r²SCANh predicts that Sr2PaN3 (C2/m) has a calculated least direct gap of 2.35 eV, a calculated band gap with spin-orbit coupling of 2.12 eV, a density of 7.20 g/cm³ and an energy above competing phases of -118 meV/atom.
DFT-HSE06 predicts that AuSbF6 (P-1) has a calculated least direct gap of 3.05 eV.
DFT-HSE06 predicts that Ba5Ru2O9I2 (R-3m) has a calculated least direct gap of 2.25 eV.
DFT-HSE06 gives KLiO (Cmce) a calculated least direct gap of 4.00 eV and a density of 2.33 g/cm³.
DFT-HSE06 predicts that CrAsO4 (Imma) has a calculated least direct gap of 4.50 eV, a density of 4.14 g/cm³ and an energy above competing phases of -78 meV/atom.
DFT-HSE06 gives trigermanium tetranitride (Ge3N4) (I-43d) a calculated least direct gap of 3.50 eV, a density of 5.79 g/cm³ and an energy above competing phases of 65 meV/atom. As measured, Ge3N4 (phase not stated) has a density of 5.25 g/cm³ (300 K).
DFT-HSE06 gives Mg4As2Te (I-4m2) a calculated least direct gap of 2.08 eV.
DFT-HSE06 predicts that Ca2YMg2Ge2O8(AsO4) (I41/acd) has a calculated least direct gap of 5.04 eV.
r²SCAN+rVV10 gives Sr2BeSb2 (Ibam) a calculated least direct gap of 0.93 eV.
DFT-HSE06 predicts that BeHf4Zr2Cl12 (P-1) has a calculated least direct gap of 1.71 eV.
DFT-HSE06 gives RhNbO4 (Pca21) a calculated least direct gap of 2.77 eV and a calculated band gap with spin-orbit coupling of 2.71 eV.
DFT-HSE06 predicts that rock-salt zinc monoxide (Fm-3m) has a calculated least direct gap of 3.96 eV. Experiment gives ZnO (P63mc) a band gap of 3.4 eV (298 K).
DFT-HSE06 gives LiSiAsSe (Pca21) a calculated least direct gap of 3.12 eV and a calculated band gap with spin-orbit coupling of 2.51 eV.
DFT-r2SCAN gives RbTaNb2O8 (P2/c) a calculated least direct gap of 4.05 eV.
DFT-HSE06 gives calcium orthoarsenate (Ca3(AsO4)2) (R-3m) a calculated least direct gap of 6.14 eV.
DFT-HSE06 gives BaSr3O4 (Pm-3m) a calculated least direct gap of 3.89 eV.
DFT-HSE06 predicts that spinel zinc orthosilicate has a calculated least direct gap of 4.58 eV. Experimentally, Zn2SiO4 (willemite, R-3) has a band gap of 5.4 eV.
DFT-HSE06 predicts that α-V2O5 (Pmmn) has a calculated least direct gap of 3.63 eV. Experiment gives it a smallest direct gap of 2.3 eV (powder, diffuse reflectance).
r²SCANh gives Ge6Si6PoS23 (P1) a calculated least direct gap of 2.56 eV, a calculated band gap with spin-orbit coupling of 2.46 eV and an energy above competing phases of 30 meV/atom.
DFT-HSE06 predicts that Mg2SnSiP4 (I-4) has a calculated least direct gap of 2.32 eV and a calculated band gap with spin-orbit coupling of 2.31 eV.
DFT-r2SCAN gives trimagnesium diborate (Mg3(BO3)2) (Pnnm) a calculated least direct gap of 6.52 eV.
DFT-HSE06 predicts that CsTh2I5 (P-1) has a calculated least direct gap of 0.67 eV.
DFT-HSE06 gives boron monophosphide (BP) (P63mc) a calculated least direct gap of 4.01 eV, a density of 3.00 g/cm³ and an energy above competing phases of -300 meV/atom. Experimentally, BP (F-43m) has a smallest direct gap of 4.25 eV (film, photo- and electroreflectance). Experimentally, BP (cubic, F-43m) has a density of 2.97 g/cm³.
DFT-HSE06 gives NaSr4GaAs2Te3 (C2/c) a calculated least direct gap of 1.89 eV and a calculated band gap with spin-orbit coupling of 1.74 eV.